We ran DFT (r2SCAN) on Bi2MgLa4 (I-42d) and found that its shear modulus is 17 GPa and its Young's modulus is 45 GPa.

When Nb12WO33 (C2) is calculated with DFT (r2SCAN), the shear modulus is 68 GPa and the Young's modulus is 181 GPa.

We ran r2SCAN+rVV10 on Ga3NaTe5 (P2_13) and found that its shear modulus is 21 GPa and its Young's modulus is 52 GPa. Experimentally, Ga3NaTe5 (R32) has a Young's modulus of 33.8 GPa (polycrystal, 94% dense, 295 K, from ultrasonic speeds).

We ran r2SCAN+rVV10 on Nb18BiSb10Te31 (P3m1) and found that its shear modulus is 70 GPa and its Young's modulus is 170 GPa.

We ran r2SCAN+rVV10 on BiBa2O (I4/mcm) and found that its shear modulus is 18 GPa and its Young's modulus is 45 GPa.

We ran DFT (r2SCAN) on AlGd (Pbcm) and found that its shear modulus is 42 GPa and its Young's modulus is 103 GPa.

We ran r2SCAN+rVV10 on Mg7Rb2Te8 (P-4m2) and found that its shear modulus is 13 GPa and its Young's modulus is 33 GPa.

We ran DFT (r2SCAN) on Zr2ScN3 (P6_3mc) and found that its shear modulus is 172 GPa and its Young's modulus is 418 GPa.

We ran r2SCAN+U+rVV10 on NiSr2F6 (P-3) and found that its shear modulus is 42 GPa and its Young's modulus is 110 GPa.

When NbNa2Si4O11 (I4/m) is calculated with DFT (r2SCAN), the shear modulus is 46 GPa and the Young's modulus is 110 GPa.

We ran DFT (r2SCAN) on SnTi2Sb3 (Fmm2) and found that its shear modulus is 48 GPa and its Young's modulus is 122 GPa.

When Sc7Lu2Rb3Te12 (C2/m) is calculated with DFT (PBEsol), the shear modulus is 24 GPa and the Young's modulus is 61 GPa.